Simulation summary

Within GGA-PBEsol, Al1 Mg1 Pt2 Sr1 (No. 119) (constrained to the CaMgPt2Al lattice) (remark: without LO-TO splitting) is found to have a highest-frequency Γ mode without LO–TO splitting of 343 cm^-1. Within HSE06 hybrid DFT, C2 Cu1 Na1 (No. 123) (under biaxial strain of +2% in the (110) plane, other dimensions fixed) is found to have a calculated lowest direct bandgap of 2.330 eV. Within r2SCAN meta-GGA, Al2 Ga1 In1 N4 (No. 82) (+1.5% isotropic strain within the (001) plane) is found to have a lowest optical phonon frequency at Γ (imaginary shown as negative) of 185.0 cm^-1. TiZn2 (P-62m) was studied in GGA-PBEsol (remark: doubtful: the average over energy may be far from the value at the Fermi level itself, and can even change the other way), where its average DOS within approximately ±0.2 eV of the Fermi level equals 0.632 states/eV per atom. C2 Mo1 W1 (No. 2) was studied in LDA (VWN) (remark: doubtful: it includes the strain energy of another functional's geometry), where its mixing energy relative to WC and MoC in the Cmcm structure equals -5.484 meV atom⁻¹. Ag3 Ga1 La2 (No. 8) was studied in GGA-PBEsol, where its average DOS within approximately ±0.2 eV of the Fermi level equals 0.712 states/eV per atom, its VRH shear modulus G equals 20.73 GPa, its aggregate Young's modulus Y (VRH) equals 56.60 GPa, its orientationally averaged unscreened plasma frequency equals 2.929 eV, its product of resistivity and electron mean free path, averaged over directions equals 21.88 10⁻¹⁶ Ω m² and its polycrystalline Poisson's ratio ν (Hill average) equals 0.365. Pb4 Se2 Te3 Zn1 (No. 160) was studied in HSE06 hybrid DFT (remark: without LO-TO splitting), where its highest-frequency Γ mode without LO–TO splitting equals 148 cm^-1. La1 S1 Se1 Y1 (No. 160) was studied in GGA-PBEsol, where its resistivity ρ at 300 K equals 25.6 μΩ cm. beta-beryllium oxide (+1% isotropic strain within the (110) plane) was studied in r2SCAN meta-GGA, where its a-axis length equals 4.623 angstrom, its c equals 2.712 angstrom, its density equals 2.865 g/cm³, its mean nearest-neighbour distance equals 1.625 angstrom, its minimum distance from O to its nearest neighbors equals 1.621 angstrom and its maximum distance from O to its first-shell neighbors equals 1.681 angstrom. In the lab, unstrained BeO (β, P42/mnm) shows a = 4.75, c = 2.74 Å. In the lab, unstrained BeO (β, tetragonal, P42/mnm) shows a density of 2.69 g/cm³ (theoretical density, high-temperature phase). manganese monogermanide (No. 198) was studied in GGA-PBEsol, where its lowest optical phonon frequency at Γ (imaginary shown as negative) equals 134.2 cm^-1. Hf2Ga (I4/mmm) (on the lattice of Ti2Ga) was studied in HSE06 hybrid DFT, where its calculated band-gap energy equals 0.00 eV. Experimentally, unstrained Hf2Ga (C16 (Al2Cu type), I4/mcm) has a band gap of 0 eV (a metal, no gap). L10 VPt (+1.5% isotropic strain within the (100) plane) was studied in r2SCAN meta-GGA, where its c equals 3.944 angstrom, its density equals 14.24 g/cm³, its mean nearest-neighbour distance equals 2.669 angstrom, its minimum distance from Pt to its nearest neighbors equals 2.669 angstrom, its maximum distance from Pt to its first-shell neighbors equals 2.743 angstrom and its ε_zz (z normal to the (100) plane) equals -0.567 %. Experiment gives unstrained VPt (P4/mmm) a = 2.694, c = 3.88 Å (diffraction). beryllium sulfide (No. 164) was studied in rMGGAC, where its calculated lowest direct bandgap equals 5.617 eV. Within r2SCAN meta-GGA, Cr2SiMoC4 (P3m1) is found to have a cell volume per atom of 11.4 A^3/atom. wurtzite-derived Mg2SbN3 was studied in r2SCAN meta-GGA, where its calculated lowest direct bandgap equals 1.965 eV. Within vdW-DF3-opt1, Al1 Cu1 Nb1 Ni1 (No. 187) is found to have an average DOS within approximately ±0.2 eV of the Fermi level of 0.479 states/eV per atom.